PET-MAD-S 1.6 (machine-learned potential) run on tantalum lead selenide TaPbSe₂ (P6̄m2) finished: mean atomic volume = 25 Å^3/atom [lab value: volume = 23.96 Å³/atom (diffraction)]
DFT (PBE) run on ordered Zr₀.₅Ti₀.₅Si (Pmn2₁), -1.5% biaxial strain in the (001) plane finished: a = 3.672 angstrom, b-axis lattice constant = 6.670 angstrom, unit-cell parameter c = 5.224 angstrom, calculated density = 5.069 g/cm^3, average nearest-neighbour interatomic distance = 2.524 angstrom, smallest first-neighbour distance of silicon = 2.421 angstrom
MACE-MPA-0 (machine-learned potential) run on Li6FePb2 (P-62m) finished: second-order elastic constant C44 = 2.09 GPa, VRH Poisson's ratio = 0.346
DFT (PBEsol) run on bcc Fe (Im-3m), +0.75% uniaxial strain along [110] finished: density of states at the Fermi level = 0.957 states/eV per atom, average Fermi velocity = 4.138 10⁵ m/s, spin polarization near the Fermi level = 49.13 %, maximum local spin moment = 2.166 μB, stress along the uniaxial loading direction (positive for tension) = 1.905 GPa [lab value: unstrained Fe (Im-3m): ordered moment = 2.2 μB (for Fe, neutron scattering)]
MACE-MPA-0 (machine-learned potential) run on ordered Mn₂Ga₀.₅Al₀.₅B₂ (Cmmm) finished: formation energy per atom = -0.4 eV per atom
DFT (PBE) run on antiperovskite SnCo₃C (Pm3̄m), -1.2% biaxial strain in the (001) plane finished: mean density of states in a window of roughly ±0.2 eV centred on E_F = 0.772 states/eV per atom, spin polarization near the Fermi level = -19.77 %, maximum local spin moment = 0.619 μB, elastic strain energy = 3.982 meV atom⁻¹, average in-plane normal stress (+ tensile, − compressive) = -4.814 GPa
DFT (r2SCAN) run on ordered Hg₀.₅Zn₀.₅Se (P3m1), +1% biaxial strain in the (0001) plane finished: ε_zz (z normal to the (0001) plane) = -0.738 %
PET-OMat-S (machine-learned potential) run on RuNi2Al (Fm-3m) (remark: without LO-TO splitting) finished: maximum zone-center phonon frequency (no LO-TO splitting) = 281 cm-1
GLLB-SC run on ordered Hf₀.₅Zr₀.₅SiO₄ (I4̄) finished: theoretical direct band gap = 7.770 eV
DFT (PBEsol) run on gallium phosphide GaP (R3̄m), at 4 GPa finished: harmonic mean of the directional hole effective masses = 0.227 mₑ [lab value: GaP (F-43m) at ambient pressure: hole mass = 0.5 m_e (298 K)]
DFT-LDA run on Cu3Sn (P-3m1), at 2 GPa finished: a = 2.944 angstrom, unit-cell parameter c = 7.626 angstrom, calculated density = 8.976 g/cm^3, average nearest-neighbour interatomic distance = 2.486 angstrom, Sn-site bond length averaged over the 12 nearest neighbours = 2.822 angstrom [lab value: Cu3Sn (orthorhombic Cu3Ti type, Pmmn) at ambient pressure: density = 8.9 g/cm³]
DFT (PBE) run on Nb2O5 (Pmmn) finished: formation energy per atom = -2.7 eV per atom [lab value: Nb2O5 (phase not stated): formation enthalpy = -455.2 kcal/mol (298 K, combustion calorimetry)]